First-principles data

formula & space group & system & measured & functional & volume [Å³/atom] \\
\hline
SiGeP$_2$O & P2$_1$ & - & - & SevenNet-l3i5 (machine-learned potential) & 18 \\
CaIn$_2$ & Fd$\bar{3}$m & - & - & r2SCAN meta-GGA & 27 \\
vacancy-ordered double perovskite cesium hexachlorostannate & - & - & volume 30.77 Å³/atom (diffraction) & DFT (PBEsol) & 31 \\
orthorhombic ordered Ba$_{0.5}$Sr$_{0.5}$HfO$_3$ & No. 65 & ε_[100] = -1.5%, uniaxial & - & DFT (PBEsol) & 14 \\
8H-zinc sulfide & - & P63mc configuration 1 prior to optimization & volume 19.71 Å³/atom (8-layer polytype, diffraction) & PET-OMAD-S (machine-learned potential) & 19 \\
TiMn$_2$ Laves phase & - & uniaxial [1$\bar{1}$00] strain of +1.5% & unstrained TiMn2 (P63/mmc): volume 13.38 Å³/atom (diffraction) & DFT (PBEsol) & 12 \\
Cu$_2$CN$_2$ & I4/mmm & biaxial ε$_∥$ = -1.5%, (100) plane & - & DFT (PBEsol) & 12 \\
HfTiC$_2$ & Pmmn & - & - & DFT (PBE) & 11 \\
GeSi2N4 & Pm & at 10 GPa & - & SevenNet-0 (machine-learned potential) & 11 \\
cubic tungsten trioxide & - & biaxial ε$_∥$ = -0.75%, (110) plane & unstrained WO3 (P21/c): volume 13.22 Å³/atom (diffraction) & DFT (PBE) & 14 \\
elpasolite dipotassium sodium hexafluoroaluminate & - & biaxial ε$_∥$ = +2%, (110) plane & unstrained K2NaAlF6 (Fm-3m): volume 13.36 Å³/atom (diffraction) & PBE+D3 & 14 \\
NiAs-type titanium monosulfide & - & uniaxial [11$\bar{2}$0] strain of +1.5% & unstrained TiS (P63/mmc): volume 15.18 Å³/atom (diffraction) & DFT (PBE) & 15 \\
scheelite strontium tungstate & I4$_1$/a & 2.5 GPa & - & rev-vdW-DF2 & 14 \\
MoAg & R-3m & - & - & EAM (force field) & 17 \\
As$_2$SiWO$_8$ & Pm & - & - & rev-vdW-DF2 & 15 \\
ZnReN2 & P63/mmc & - & - & DFT (PBEsol) & 11 \\
Ti$_2$Mo$_2$CN & I$\bar{4}$m2 & biaxial ε$_∥$ = +1.2%, (100) plane & - & r2SCAN meta-GGA & 13 \\
1T-hafnium disulfide & - & biaxial ε$_∥$ = -1%, (0001) plane & - & PBE+D3(BJ) & 21 \\
Nb4CN3 & P3m1 & P3m1 order with 12% unlike pairs & - & r2SCAN meta-GGA & 11 \\
Fe$_3$Mn$_6$GeSi$_2$ & P$\bar{3}$m1 & biaxial ε$_∥$ = -0.75%, (0001) plane & - & MACE-MPA-0 (machine-learned potential) & 11 \\
β-Fe2PO5 & I41/amd & at 2.5 GPa & Fe2PO5 (I41/amd) at ambient pressure: volume 11.13 Å³/atom (17 K, diffraction) & r2SCAN meta-GGA & 11 \\
Mg$_2$EuCu$_9$ & P6$_3$/mmc & - & - & MACE-MPA-0 (machine-learned potential) & 15 \\
HfSSe & P3m1 & biaxial ε$_∥$ = +0.5%, (0001) plane & - & PBE+D3(BJ) & 23 \\
WPtGe & P$\bar{6}$2m & - & - & DFT (PBE) & 16 \\